tetragonal MoSiC₂ [P4̄m2, #115] by SCAN -> volume per atom 11.7 Å^3/atom
monoclinic magnesium cadmium tungsten oxide (MgCdW₂O₈) [P2, #3] by PBEsol -> volume per atom 11.8 Å^3/atom
fluorite CdF2 [Fm-3m], +2.4% biaxial strain in the (111) plane by LDA -> volume per atom 12.5 Å^3/atom; vs observed: unstrained CdF2 (Fm-3m): volume = 13.03 Å³/atom (diffraction)
PbZnZr2O6 [P4/mmm] by MACE-MPA-0 (machine-learned potential) -> volume per atom 14.5 Å^3/atom
tetragonal Mn-Fe-Co compound Mn₂FeCo [P4/mmm, #123], -1% uniaxial strain along [001] by PBEsol -> volume per atom 10.8 Å^3/atom
tetragonal indium gallium nitride (InGaN₂) [P4̄m2, #115] by SevenNet-l3i5 (machine-learned potential) -> volume per atom 13.8 Å^3/atom
triclinic lithium zinc titanium hydride (Li₂ZnTiH₈) [P1̄, #2], at 5 GPa by PBEsol -> volume per atom 6.9 Å^3/atom
trigonal PbSi₃Ge₄ [P3m1, #156] by PBE -> volume per atom 24.4 Å^3/atom